Simulation summary

HSEsol gives a 2D slab of VSSe (at the lattice parameters of MoSSe) a magnetic moment of 0.33 μB per atom.

PET-OMAD-S (machine-learned potential) gives hcp Ta (remark: without LO-TO splitting) a highest zone-center phonon of 224 cm⁻¹.

DFT (PBEsol) predicts that orthorhombic Pt₃Pd₃GeSi₂ in Amm2, No. 38 (-2.4% (001) biaxial strain) has a lattice constant a of 3.404 Å, a lattice constant b of 11.04 Å, a lattice constant c of 6.890 Å, a density of 13.26 g/cm³, a mean distance to the nearest neighbour of 2.444 Å and a shortest distance from Pd to its first shell of neighbours of 2.377 Å.

GFN1-xTB (tight binding) predicts that hexagonal WMoS₄ in P6̄m2, No. 187 ((0001) plane strained biaxially by +2%, remaining dimensions unchanged) (remark: doubtful: it relaxed to a cell whose proportions differ from the given one's by over 8%) has a lowest optical phonon at the zone centre (negative if imaginary) of 20.69 cm⁻¹.

LAK gives HfZrRuN3 in P-3m1 a density of states within about 0.4 eV of the Fermi level of 0.152 states/eV per atom.

CHGNet 0.3.0 (machine-learned potential) predicts that B2 InRh (remark: without LO-TO splitting) has a highest zone-center phonon of 94 cm⁻¹.

DFT (PBEsol) predicts that B2 NiGa in Pm3̄m, No. 221 ((110) plane strained biaxially by -3%, remaining dimensions unchanged) has a density of states within about 0.2 eV of the Fermi level of 0.396 states/eV per atom, a mean Fermi velocity of 7.641 10⁵ m/s, an energy relative to the unstrained cell of 31.07 meV/atom and a mean in-plane stress, positive in tension of -14.70 GPa.

DFT-LDA predicts that AlCoPtNi in Pmmm (-2% uniaxial strain along [001]) has a magnetic moment of 0.36 μB per atom.

DFT (PBE) gives a 2D slab of GeSe (ε_biax = +1% in plane) (remark: without LO-TO splitting) a highest zone-center phonon of 233 cm⁻¹.

PET-OMAD-S (machine-learned potential) gives MgPbZr2S6 in Pmm2 (+0.5% biaxial strain in the (100) plane) an energy relative to the unstrained cell of 0.212 meV/atom and a mean in-plane stress, positive in tension of 0.283 GPa.

DFT (PBE) predicts that orthorhombic HfNbGeO₆ in Imm2, No. 44 has a formation energy of -2.29 eV per atom.

DFT (PBE) predicts that trigonal CsTlI₂ in P3̄m1, No. 164 has a volume of 52.5 Å³ per atom.

PBE+U predicts that orthorhombic Na₃VO₄ in Pmn2₁, No. 31 has a magnetic moment of 0.00 μB per atom.

DFT (PBE) gives trigonal Ga₇AlP₈ in P3m1, No. 156 a formation energy of -0.48 eV per atom.

PBE+U predicts that CdV3PbO9 in Cc has a largest spin moment on one atom of 1.030 μB.

HSE06 hybrid DFT gives rhombohedral HfZnO₃ in R32, No. 155 (+1.5% uniaxial deformation along [0001]) a calculated band gap of 5.21 eV.

LAK predicts that B2 CoGa in Pm3̄m, No. 221 has a volume of 12.0 Å³ per atom. Experiment gives it a volume of 11.92 Å³/atom (diffraction).

DFT (PBE) predicts that rhombohedral ZrTaCN in R3m, No. 160 (+4.5% (0001) biaxial strain) has a strain normal to the (0001) plane of -3.238 %.

PET-OMAD-S+D3(BJ) (machine-learned potential) predicts that Mg3Zn5O8 in Pm (-1% uniaxial strain along [001]) has an energy relative to the unstrained cell of 0.387 meV/atom and a uniaxial stress, positive in tension of -1.024 GPa.

PET-OMat-S (machine-learned potential) predicts that rhombohedral Mg₂CdZnO₄ in R3m, No. 160 (at p = 1.5 GPa) has a volume of 10.7 Å³ per atom.

r2SCAN meta-GGA gives a 2D slab of NbS₂ a work function of 6.20 eV.

MACE-MPA-0 (machine-learned potential) predicts that hexagonal Mg₄Ga₂O₇ in P6₃/mmc, No. 194 (at p = 4 GPa) has a volume of 11.4 Å³ per atom.

PET-OMAD-S (machine-learned potential) gives tetragonal Ni₂NF in P4̄m2, No. 115 a volume of 10.0 Å³ per atom.

DFT (PBE) gives tetragonal CaMgNH in I4₁md, No. 109 a volume of 13.6 Å³ per atom.

DFT (PBEsol) gives orthorhombic InAl₆Sb₅As₂ in Imm2, No. 44 a volume of 28.1 Å³ per atom.

MACE-MPA-0 (machine-learned potential) predicts that cubic NbO in Pm3̄m, No. 221 (+1% (001) biaxial strain) has a volume of 13.0 Å³ per atom. In experiments on unstrained NbO (Pm-3m), the volume is 12.44 Å³/atom (diffraction).

MACE-MPA-0 (machine-learned potential) gives orthorhombic HfSn₂GeO₈ in Cmm2, No. 35 (-3% uniaxial deformation along [100]) a volume of 11.6 Å³ per atom.

PW91 predicts that rhombohedral ScInN₂ in R3̄m, No. 166 has a shear modulus (Hill average) of 103.8 GPa, a Young's modulus (Hill average) of 260.6 GPa, an elastic constant C11 of 356.9 GPa, an elastic constant C12 of 101.1 GPa and an elastic constant C13 of 87.43 GPa.

MACE-MPA-0 (machine-learned potential) gives orthorhombic Hf₄ZrC₂N₃ in Imm2, No. 44 a formation energy of -1.53 eV per atom.

DFT (PBE) gives orthorhombic ZrTi₃O₈ in C222, No. 21 (uniaxial ε_[001] = +2%, ε⊥ = 0) an energy relative to the unstrained cell of 3.852 meV/atom and a uniaxial stress, positive in tension of 5.296 GPa.

rev-vdW-DF2 gives SnCd3Br8 in P-6m2 a calculated band gap of 1.40 eV.

PET-OMAD-S (machine-learned potential) predicts that α-GaN (-1% uniaxial deformation along [0001]) has a volume of 11.3 Å³ per atom. When unstrained GaN (P63mc) is measured, the volume is 11.52 Å³/atom (diffraction).